Calculated properties

Q: What does r2SCAN give for AlWO4 [I41md]?
A: The formation energy is -2.6 eV per atom.

Q: What does r2SCAN give for the dilute limit of Cu doping in SrB2C2 [P4/mbm]?
A: The heat of solution of Cu is 2.91 eV, the heat of solution of Cu at saturation is 2.99 eV, the change of volume by one atom of Cu is 7.2 Å³ and the excess of the heat at saturation over that from the element is 0.08 eV.

Task: estimate the r2SCAN+rVV10 result for Ba3PS [P3m1].
Answer: shear modulus 9 GPa and Young's modulus 24 GPa

Task: estimate the r2SCAN result for CoAg6Al2 [I4/mmm].
Answer: volume 16 Å³ per atom

Q: What does r2SCAN give for BaSr7Si4Se6 [P21/m]?
A: The density is 4.05 g/cm³, the energy above competing phases is 38 meV/atom and the cohesive energy is 4.38 eV/atom.

Q: What does NEVPT2 give for ilmenite-type zinc metagermanate [R-3] (ion: Ni2+, site: Zn)?
A: The energy of Ni²⁺'s ³T2 band is 0.92 eV, the energy of Ni²⁺'s ³T1(F) band is 1.57 eV and the energy of Ni²⁺'s ³T1(P) band is 3.20 eV.

Q: What does r2SCANh give for Pb16Zr3Ti12TeO48 [I4mm]?
A: The calculated band gap is 2.9 eV.

Task: estimate the r2SCAN result for the Hf2TaGe2 (111) surface [P4/mbm].
Answer: work function 4.3 eV

Q: What does r2SCAN give for Cu2ZnGe5P8 [P-4]?
A: The volume is 19 Å³ per atom.

Q: What does G0W0@r2SCAN give for YAl3N4 [Pmc21] (start: r²SCAN)?
A: The least direct gap by G0W0 from r2SCAN is 4.41 eV and the excess of the least direct gap over the band gap by G0W0 from r2SCAN is 0.12 eV.

Q: What does r2SCAN give for NiRh [I41/amd]?
A: The largest atomic moment is 0.96 μB, the magnetisation is 0.78 T, the size of the spin polarisation at Fermi level is 18 % and the lead of parallel spins over the best other order is 13 meV per magnetic atom.

Task: estimate the PBEsol result for the (001) surface of K2Mo2O7 [P-1].
Answer: surface energy 0.2 J/m²

Task: estimate the r2SCAN result for Ca5Y4Ge10 [Amm2].
Answer: volume 23 Å³ per atom

Task: estimate the r2SCAN result for rubidium ditungstate [P-1].
Answer: formation energy -2.4 eV per atom

Q: What does r2SCAN+rVV10 give for Cs2Ba4Ag20Au3 [R3m]?
A: The bulk modulus is 36 GPa.

Q: What does an estimate of Ce³⁺'s light (PBEsol ΔSCF and a learned potential's force constants, scaled to measurement) give for Ca2BN2H [Pnma]?
A: The estimated energy of Ce³⁺'s 5d-4f emission is 1.95 eV.

Task: estimate the r2SCAN result for Pa2Ni9P [Immm].
Answer: magnetic moment 0.0 μB per atom

Q: What does r2SCAN give for Hf2BN [P63/mmc]?
A: The shear modulus is 172 GPa and the Young's modulus is 415 GPa.

Task: estimate the r2SCAN+U result for K3Mn2Si2O8 [P-4].
Answer: calculated band gap 0.9 eV

In experiments on LaNiGa (P21/c), the volume is 20.64 Å³/atom (diffraction).
Q: What does r2SCAN give for LaNiGa [Pnma]?
A: The volume is 20 Å³ per atom.

Q: What does r2SCAN give for the (11-21) surface of Pd6Ge2S [P-62m]?
A: The adsorption energy of H by r2SCAN is -0.31 eV.

Q: What does r2SCAN give for SrAlTaO5 [C2/c]?
A: The volume is 13 Å³ per atom.

Task: estimate the HSE06 result for CaMgTe2 [I41/amd].
Answer: calculated band gap 2.1 eV

Task: estimate the r2SCAN result for Li23CuHf12O36 [C2].
Answer: volume 10 Å³ per atom

Q: What does r2SCAN+rVV10 give for PbTiI6 [P-1]?
A: The volume is 38 Å³ per atom.

Q: What does r2SCAN give for Er5Pd2Au [P4/ncc]?
A: The bulk modulus is 71 GPa.

Q: What does r2SCAN give for a (1-11) slab of BiNiO(AsO4) [P-1]?
A: The surface energy is 0.7 J/m².

Task: estimate the r2SCAN result for the (113) surface of ZrPt5Al [P4/mmm].
Answer: surface energy 2.0 J/m²

Q: What does r2SCAN give for the (10-14) surface of NaTlO2 [R-3m]?
A: The ionization energy is 5.2 eV.

Q: What does r2SCAN+rVV10 give for Pt4AlTe4Br3 [P-3m1]?
A: The formation energy is -0.6 eV per atom.

Task: estimate the r2SCAN result for ThRh3Ag2 [P-3m1].
Answer: volume 17 Å³ per atom

Q: What does r2SCAN+rVV10 give for SbO(AsO4) [Pnma]?
A: The density is 5.07 g/cm³, the energy above competing phases is 19 meV/atom and the cohesive energy is 4.29 eV/atom.